According to PBE+D3(BJ), ZnSnN2 (P-6m2) has a volume of 14.8 Å³/atom.
According to GGA-PBEsol, RbLiCu2Te2 (P-3m1) has a volume of 23.5 Å³/atom.
At the MACE-MPA-0 (machine-learned potential) level, Sn2GeSiSe8 (Cmm2) shows a volume of 25.8 Å³/atom.
According to r2SCAN meta-GGA, Co4GeSi3 (R3) has a volume of 10.9 Å³/atom.
According to Stillinger-Weber (force field), CdHgZn2S4 (P3m1) ((0001)-plane biaxial strain: +1%) has a volume of 22.5 Å³/atom.
According to GFN1-xTB (tight binding), W3MoS8 (P-6m2) has a volume of 17.1 Å³/atom.
At the MACE-MPA-0+D3(BJ) (machine-learned potential) level, InAl2Sb3 (P3m1) (under 3 GPa pressure) shows a volume of 29.2 Å³/atom.
At the DFT-LDA level, CsGaOSe (Pmm2) (under 1.5 GPa pressure) shows a volume of 23.7 Å³/atom.
At the GGA-PBE level, Ba2Co6P5 (I4/mmm) shows a volume of 16.2 Å³/atom.
At the DFT-LDA level, Ga2AlSb3 (P3m1) shows a volume of 28.1 Å³/atom.
According to SevenNet-0 (machine-learned potential), Ca2ScNbO6 (Pmm2) has a volume of 14.0 Å³/atom.
According to GGA-PBEsol, CaSrNb2O6 (P4/mmm) has a volume of 12.8 Å³/atom.
At the GGA-PBEsol level, RbC8 (P6/mmm) ((0001)-plane biaxial strain: +3%) shows a volume of 13.9 Å³/atom.
At the GGA-PBEsol level, fluorite CaF2 shows a volume of 13.3 Å³/atom. Measurements on it find a volume of 13.59 Å³/atom (298 K, diffraction).
At the r2SCAN+rVV10 level, MgSnO2 (P4/nmm) shows a volume of 14.4 Å³/atom.
At the PET-OMat-S (machine-learned potential) level, Ta2O5 (Cmmm) (under uniaxial strain of -3% in the [100] direction) shows a volume of 14.0 Å³/atom. Experiment gives unstrained Ta2O5 (Pmmm) a volume of 12.73 Å³/atom (diffraction).